DFT results

Q: What does PET-MAD-S 1.6 (machine-learned potential) give for a tin atom occupying an indium lattice site in tetragonal In2CuLiSe4 (I-42m) (on 1 of 8 sublattice sites)?
A: The energy of substitution is 1.25 eV.

Task: estimate the DFT-r2SCAN result for a neutral S-on-In antisite (4-fold site) in In3GaTe3S (Cm) (32-atom cell).
Answer: calculated largest spacing between adjacent energy levels near the Fermi level 0.264 eV and calculated energy of the lowest unoccupied state relative to the highest occupied state 0.000 eV

Q: What does r2SCAN+D3(BJ) give for an aluminum atom occupying a vanadium lattice site in 1T-vanadium diselenide (P-3m1) (on 1 of 9 sublattice sites)?
A: The energy of substitution is 0.63 eV.

Task: estimate the rVV10 result for triclinic HgZn5S6 (P1).
Answer: Debye temperature (elastic) 302.2 K and directionally averaged hole effective mass (harmonic mean) 0.555 m_0

Q: What does r2SCAN+SOC give for Ru substituting for Pd (next to 6 Ge, 2 Ni and 2 Pt) in PtPd2Ni5Ge8 (Pm) (1 in 4)?
A: The average DOS within approximately ±0.4 eV of the Fermi level is 0.300 states/eV per atom.

Task: estimate the DFT (LDA) result for NbTe2 (Cm).
Answer: cell volume per atom 25.0 A^3/atom
Measurements on NbTe2 (C2/m) find a volume of 26.20 Å³/atom (diffraction).

Task: estimate the DFT (LDA) result for TlCuBiCl6 (C2).
Answer: net magnetization 0.11 μB per atom

Task: estimate the DFT-r2SCAN result for the orthorhombic BiTiHf(100) surface (Pnma) (10.9-Å-thick slab).
Answer: WF 3.08 eV

Q: What does DFT-PBEsol give for orthorhombic MoW5Ta (Fmm2)?
A: The bulk modulus K is 300 GPa.

Task: estimate the vdW-DF-cx result for a neutral oxygen-site vacancy (site 4 of 4) in body-centered tetragonal niobium dioxide (I41/a) (in the niobium-rich limit, using a cell of 48 atoms) (remark: doubtful: it includes the strain energy of another functional's geometry).
Answer: formation energy E_f 2.06 eV

Q: What does DFT-r2SCAN give for a bismuth atom occupying an antimony lattice site in tetragonal V5TiSb2 (P-4m2) (on 1 of 8 sublattice sites)?
A: The lattice parameter along the a axis is 4.970 Å, the c lattice constant is 4.957 Å, the average nearest-neighbor distance at the 12-coordinate dopant site is 2.815 Å and the atomic volume change ΔΩ/Ω0 is 0.652 %.

Task: estimate the DFT-PBEsol result for Sn4Ge3Si3 (Cm).
Answer: lattice parameter along the a axis 7.262 Å, length of lattice vector b 4.199 Å and c lattice constant 17.48 Å

Q: What does DFT-HSE06 give for a neutral oxygen-site vacancy (site 2 of 2) in orthorhombic ZnCa2O3 (Immm) (30-atom supercell)?
A: The average displacement of first-nearest-neighbor atoms away from the defect site is 0.004 Å and the greatest distance moved by any host atom is 0.297 Å.

Task: estimate the DFT-PBEsol result for a vanadium atom occupying a zirconium lattice site (13-fold site) in tetragonal Zn2AgZr3 (P4/mmm) (on 1 of 12 sublattice sites).
Answer: energy of substitution 1.08 eV

Task: estimate the DFT-r2SCAN result for the tetragonal InAgY4(110) surface (P4/mmm) (7.5-Å-thick slab).
Answer: average nearest-neighbor distance 3.120 Å, slab thickness d between the centres of the outermost atoms 5.157 Å and shortest nearest-neighbor distance 3.009 Å

Task: estimate the DFT-r2SCAN result for a silicon atom occupying an aluminum lattice site in rhombohedral AlCuNi2 (R-3m) (doped with 12.5% silicon) (remark: doubtful).
Answer: net spin magnetisation per cell 5.473 μ_B and largest atomic spin magnetic moment 0.629 μ_B

Task: estimate the DFT-PBEsol result for tetragonal Al5In2Sb7 (I-4m2).
Answer: lattice parameter along the a axis 4.428 Å and c lattice constant 43.73 Å

Task: estimate the HSE06+D3(BJ) result for a two-dimensional structure of rhombohedral VZr2Se6 (R-3) (thickness of 2 layers).
Answer: VBM depth below vacuum 5.72 eV

Task: estimate the DFT (LDA) result for a substitutional silver atom in γ-iron (on 1 of 27 sublattice sites) (remark: doubtful: it includes the strain energy of another functional's geometry).
Answer: energy of substitution 1.09 eV

Task: estimate the r2SCAN+rVV10 result for a platinum atom occupying a titanium lattice site in 1T-titanium(IV) sulfide (on 1 of 9 sublattice sites).
Answer: energy of substitution 3.80 eV

Task: estimate the DFT-r2SCAN result for tetragonal ZnPt2SrGe (I-4m2).
Answer: lattice parameter along the a axis 4.393 Å, c lattice constant 10.35 Å, ρ 10.24 g/cc, average nearest-neighbor distance 2.694 Å and shortest nearest-neighbor distance 2.520 Å

Q: What does rev-vdW-DF2 give for a two-dimensional structure of hexagonal nickel dioxide (NiO2) (P63mc) (1 ML)?
A: The electron affinity χ is 7.19 eV.

Task: estimate the DFT-r2SCAN result for monoclinic MoZr2SnS8 (C2/m).
Answer: average DOS within approximately ±0.4 eV of the Fermi level 0.373 states/eV per atom

Q: What does DFT-r2SCAN give for a lithium atom occupying a manganese lattice site in AlB2-type manganese diboride (P6/mmm) (on 1 of 8 sublattice sites) (remark: not the ground state)?
A: The average DOS within approximately ±0.4 eV of the Fermi level is 0.298 states/eV per atom, the spin polarization near the Fermi level is 0.05 %, the net spin magnetisation per cell is 14.82 μ_B and the largest atomic spin magnetic moment is 2.948 μ_B.